With HSE06@PBE, we obtain for CdZnS2 in P-4m2, tetragonal (-1.6% (110) biaxial strain) a calculated smallest direct gap of 2.489 eV. With DFT (PBEsol), we obtain for CoPtNi3Al5 in I4mm, tetragonal an electronic DOS in a window of about ±0.4 eV centered on the Fermi energy of 0.505 states/eV per atom. Calculations on Ca2Zr3O8 in C2/m, monoclinic with SevenNet-l3i5 (machine-learned potential) (remark: without LO-TO splitting) yield an ω_max(Γ) of 615 cm-1. With r2SCAN-L, we obtain for TiCo4Cu in F-43m, cubic (remark: doubtful) a heat of formation of -0.1 eV/atom. With DFT (LDA), we obtain for fcc Zr an average volume per atom of 22 Å3/atom. When Zr (Im-3m) is measured, the volume is 23.72 Å³/atom (diffraction). With DFT (PBEsol), we obtain for Co5Cu2 in C2/m a magnetic moment of 1.1 μB per atom. With DFT (PBEsol), we obtain for an ultrathin sheet of Sn2HfS6 a heat of formation of -0.8 eV/atom. Calculations on C6FI2N3O6 in C2, monoclinic with rVV10 (remark: doubtful: two programs disagree under rVV10) yield an electron effective mass of 3.41 m₀. Calculations on Ba4CuAuBi2 in P4/mmm, tetragonal with DFT (LDA) (remark: doubtful: it includes the strain energy of another functional's geometry) yield a heat of formation of -0.7 eV/atom. Calculations on Ag2Zn3Al3 in R32, rhombohedral with DFT (PBEsol) (remark: doubtful) yield an electronic DOS in a window of about ±0.2 eV centered on the Fermi energy of 0.176 states/eV per atom. Calculations on TeO3 in R-3c with SG4 yield an average volume per atom of 12 Å3/atom. Experimentally, it has a volume of 11.35 Å³/atom (diffraction). Calculations on Sr4Sn3O10 in I4/mmm, tetragonal (+2.4% biaxial strain in (100), no Poisson relaxation) with hybrid DFT (HSE06) yield a calculated smallest direct gap of 3.435 eV. With rev-vdW-DF2, we obtain for TaMo2Se2Te4 in P3m1, trigonal a heat of formation of -0.4 eV/atom. With optB88-vdW, we obtain for Sc5IrGa2 in I4/mmm, tetragonal (in the unit cell of Ti5IrGa2) an electronic DOS in a window of about ±0.2 eV centered on the Fermi energy of 0.988 states/eV per atom. Calculations on PtNb2Te6 in C2/m, monoclinic with DFT (LDA) (remark: doubtful: it includes the strain energy of another functional's geometry) yield a heat of formation of -0.4 eV/atom. Calculations on Fe3Ni5 in P4/mmm, tetragonal with PBEsol+DMFT yield a maximum long-time d-shell magnetic moment in the paramagnetic phase of 2.110 μB and a maximum instantaneous local moment of a d shell of 2.521 μB. With DFT (PBEsol), we obtain for MgHg3Se3Te in P3m1, trigonal (-1.5% (11-20) biaxial strain) a strain-induced change in total energy of 2.404 meV atom⁻¹ and an average of the two in-plane principal stresses (tension taken as positive) of -0.854 GPa. With mBEEF, we obtain for WO2Br2 in P4/mmm an average volume per atom of 25 Å3/atom. Calculations on Li2BaSiSe4 in I-42m, tetragonal with MACE-MPA-0 (machine-learned potential) yield an average volume per atom of 26 Å3/atom. With DFT (r2SCAN), we obtain for YbNiIn2 in Cmcm a calculated energy band gap of 0.0 eV. With PET-OMat-S (machine-learned potential), we obtain for Ta8Si in I4/mmm, tetragonal (remark: without LO-TO splitting) an ω_max(Γ) of 287 cm-1. Calculations on LaFAt2 in R3m, rhombohedral with r2SCAN+D3(BJ) yield a hole effective mass (harmonic mean over directions) of 0.557 m₀, a G_VRH of 13.11 GPa, a VRH-averaged elastic modulus E of 33.79 GPa, an elastic stiffness coefficient c11 of 73.50 GPa and an elastic stiffness coefficient c12 of 30.55 GPa. Calculations on PdNi5 in P-62m, hexagonal (in the unit cell of MnNi5) with DFT (PBEsol) yield a bulk modulus B0 of 280 GPa. Calculations on Fe in Fm-3m, cubic (shear strain of +3.6% between the [001] and [110] directions) with rVV10 yield an electronic DOS in a window of about ±0.2 eV centered on the Fermi energy of 1.490 states/eV per atom, a mean magnitude of the group velocity on the Fermi surface of 3.776 10⁵ m/s, a spin polarization ratio near the Fermi energy of 3.86 %, a maximum atom-resolved spin moment of 0.887 μB, a strain-induced change in total energy of 15.05 meV atom⁻¹ and a shear stress of 7.348 GPa. Measurements on unstrained Fe (γ, Fm-3m) find an ordered moment of 0.7 μB (for Fe, neutron diffraction). With PET-OMat-S (machine-learned potential), we obtain for MoAgCl6 in R-3, rhombohedral (uniaxial strain ε = +2% along [1-100]) an average volume per atom of 26 Å3/atom. Calculations on V3Re4Si in Pmmm with r2SCAN+rVV10 yield an electronic DOS in a window of about ±0.2 eV centered on the Fermi energy of 0.488 states/eV per atom. Calculations on HgZnSe2 in P63mc, hexagonal with DFT (r2SCAN) yield a bulk modulus B0 of 56 GPa. With DFT (PBEsol), we obtain for Rh3NiAl4 in P4/mmm a bulk modulus B0 of 202 GPa. With MACE-MPA-0 (machine-learned potential), we obtain for InBiS2 in R-3m, rhombohedral an average volume per atom of 26 Å3/atom. With HSE06+BSE, we obtain for SrNa2S2 in I4/mmm, tetragonal (in the unit cell of SrAg2S2) an Eb (lowest direct exciton) of 0.437 eV and an index of refraction at 589 nm (excitons included) of 2.415. Calculations on YAuSi in P63/mmc (on the lattice of YCuSi) with OFR2 yield an electronic DOS in a window of about ±0.2 eV centered on the Fermi energy of 0.402 states/eV per atom. Calculations on In5N2Sb3 in Imm2, orthorhombic (at 3 GPa) with DFT (r2SCAN) yield an electronic DOS in a window of about ±0.2 eV centered on the Fermi energy of 0.242 states/eV per atom.